{"formula": "In8P7As", "sg": "No. 8", "xc": "PET-OMAD-S (machine-learned potential)", "B_0 [GPa]": 56}
{"formula": "barium bismuth antimonide Ba4BiSb", "sg": "No. 107", "xc": "DFT-PBEsol", "D(E) averaged from about 0.2 eV below to about 0.2 eV above E_F [states/eV per atom]": 0.688}
{"formula": "silver oxide", "sg": "No. 225", "xc": "DFT-PBE", "volume [Å³ per atom]": 16, "experiment": "Ag2O (Pn-3m): volume = 17.50 Å³/atom (diffraction)"}
{"formula": "Sn3Ge5", "sg": "Pm", "case": "at 2 GPa", "xc": "DFT-r2SCAN", "volume [Å³ per atom]": 26}
{"formula": "CaHF", "sg": "F-43m", "xc": "PBE+rVV10L", "volume [Å³ per atom]": 14}
{"formula": "α-silicon nitride", "case": "+2.4% strain along [11-20], no Poisson relaxation", "xc": "PBE0@PBE", "calculated smallest valence-to-conduction band gap at the same k-point [eV]": 6.610, "experiment": "unstrained Si3N4 (P31c): optical gap = 5.6 eV (powder, diffuse reflectance edge)"}
{"formula": "La-Sc compound LaSc", "sg": "No. 123", "case": "-2% isotropic strain within the (001) plane", "xc": "DFT-PBEsol", "frequency of the lowest Γ-point optical mode (negative values denote imaginary frequencies) [1/cm]": 154.0}
{"formula": "manganese zinc oxide MnZnO2", "sg": "No. 26", "xc": "SCAN", "net magnetization [μ_B/atom]": 1.2}
{"formula": "Mo-Pt compound MoPt", "sg": "No. 187", "case": "-2% isotropic strain within the (0001) plane", "xc": "DFT-r2SCAN", "D(E) averaged from about 0.2 eV below to about 0.2 eV above E_F [states/eV per atom]": 0.710, "average Fermi velocity [10⁵ m/s]": 6.102}
{"formula": "Ag-Ga compound AgGa", "sg": "No. 221", "xc": "DFT-PBEsol", "remark": "doubtful", "average Fermi velocity [10⁵ m/s]": 11.35}
{"formula": "MnSnNP", "sg": "No. 156", "case": "uniaxially strained by -0.5% along [1-100]", "xc": "DFT-PBEsol", "net magnetization [μ_B/atom]": 0.5}
{"formula": "vanadium(II) fluoride", "sg": "No. 136", "case": "-1% isotropic strain within the (001) plane", "xc": "DFT-PBE", "a-axis lattice constant [Å]": 4.781, "unit-cell edge length c [Å]": 3.314, "D_calc [g/cm³]": 3.900, "average nearest-neighbor distance [Å]": 2.079, "d_min(F–first shell) [Å]": 2.079, "maximum distance from F to its first-shell neighbors [Å]": 2.107, "experiment": "unstrained VF2 (P42/mnm): density = 3.96 g/cm³ (293 K); unstrained VF2 (rutile, P42/mnm): a = 4.804, c = 3.237 Å"}
{"formula": "VSi2", "sg": "I4/mmm", "xc": "DFT-PBE", "D_calc [g/cm³]": 4.623, "average nearest-neighbor distance [Å]": 2.565, "a-axis lattice constant [Å]": 3.139, "unit-cell edge length c [Å]": 7.808, "average distance from the V site to its 10 nearest neighbors [Å]": 2.576, "experiment": "VSi2 (C40, P6222): density = 4.63 g/cm³"}
{"formula": "titanium zirconium niobium silicide TiZr2NbSi4", "sg": "No. 25", "xc": "vdW-DF-cx", "D(E) averaged from about 0.2 eV below to about 0.2 eV above E_F [states/eV per atom]": 0.531}
{"formula": "chromium titanium niobium nitride CrTiNbN3", "sg": "No. 156", "case": "-3% isotropic strain within the (0001) plane", "xc": "WC", "D(E) averaged from about 0.2 eV below to about 0.2 eV above E_F [states/eV per atom]": 0.451, "spin polarization near E_F [%]": 6.34, "maximum site-projected spin moment [Bohr magnetons]": 2.061}
{"formula": "Cr-Mn-Zn-Al compound CrMnZnAl9", "sg": "No. 187", "xc": "SevenNet-0 (machine-learned potential)", "E_f [eV/atom]": -0.1}
{"formula": "SrMn2As2", "sg": "P-3m1", "case": "spins alternating (11-20) planes", "xc": "DFT-PBEsol", "net magnetization [μ_B/atom]": 0.0}
{"formula": "MgSiPAs", "sg": "R3m", "xc": "DFT (LDA)", "D(E) averaged from about 0.2 eV below to about 0.2 eV above E_F [states/eV per atom]": 0.368, "average Fermi velocity [10⁵ m/s]": 3.406}
{"formula": "FeCo2CSn", "sg": "P4/mmm", "case": "+2.25% shear strain between [001] and [110]", "xc": "DFT-PBE", "D(E) averaged from about 0.2 eV below to about 0.2 eV above E_F [states/eV per atom]": 0.686, "spin polarization near E_F [%]": 4.69, "maximum site-projected spin moment [Bohr magnetons]": 1.297, "E_strain [meV/atom]": 1.342, "τ [GPa]": 1.566}
{"formula": "GaAl2As3", "sg": "P3m1", "xc": "DFT (LDA)", "remark": "without LO-TO splitting", "maximum zone-center phonon frequency (no LO-TO splitting) [1/cm]": 378}
{"formula": "B6N5P", "sg": "No. 8", "case": "(001) biaxial strain, ε_∥ = +2.4%, ε_⊥ = 0", "xc": "DFT-PBE", "m_e* [m_e]": 0.47}
{"formula": "PtNiGeSi", "sg": "No. 11", "xc": "PET-OMat-S (machine-learned potential)", "volume [Å³ per atom]": 15}
{"formula": "2H-tungsten diselenide", "sg": "No. 194", "case": "+2.4% isotropic strain within the (0001) plane", "xc": "r2SCAN+rVV10", "E_strain [meV/atom]": 16.54, "avg. in-plane stress (+ = tension) [GPa]": 5.229}
{"formula": "Hf3CN2", "sg": "P-3m1", "case": "+1% uniaxial strain along [0001]", "xc": "DFT (LDA)", "volume [Å³ per atom]": 11}
{"formula": "Zr5SiN8", "sg": "No. 216", "xc": "PBE0@PBE", "calculated energy band gap [eV]": 2.5}
{"formula": "rock-salt CaO", "sg": "Fm-3m", "case": "+2% biaxial strain in the (001) plane", "xc": "PBEsol+D4", "E_strain [meV/atom]": 8.161, "avg. in-plane stress (+ = tension) [GPa]": 4.649}
{"formula": "Ta2CN", "sg": "No. 156", "case": "(0001) biaxial strain, ε_∥ = -3%, ε_⊥ = 0", "xc": "DFT-r2SCAN", "D(E) averaged from about 0.2 eV below to about 0.2 eV above E_F [states/eV per atom]": 0.503, "average Fermi velocity [10⁵ m/s]": 3.985, "E_strain [meV/atom]": 38.96, "avg. in-plane stress (+ = tension) [GPa]": -16.24}
{"formula": "cadmium magnesium zinc telluride CdMg2ZnTe4", "sg": "No. 111", "xc": "HSE06@PBE", "calculated smallest valence-to-conduction band gap at the same k-point [eV]": 2.350}
{"formula": "zinc-blende InP", "sg": "F-43m", "xc": "DFT-PBEsol", "volume [Å³ per atom]": 26, "experiment": "volume = 25.41 Å³/atom (diffraction)"}
{"formula": "Ta2VN3", "sg": "P-6", "xc": "DFT-PBEsol", "D_calc [g/cm³]": 12.00, "average nearest-neighbor distance [Å]": 2.045, "a-axis lattice constant [Å]": 5.079, "unit-cell edge length c [Å]": 2.817, "average distance from the V site to its 6 nearest neighbors [Å]": 2.073}
{"formula": "TiSTe", "case": "atomically thin sheet, strained -2% along both in-plane axes", "xc": "DFT-PBE", "calculated energy band gap [eV]": 0.0}
{"formula": "VS", "sg": "P-6m2", "xc": "DFT (LDA)", "E_f [eV/atom]": -1.2, "experiment": "VS (phase not stated): formation enthalpy = -188 kJ/mol (298 K)"}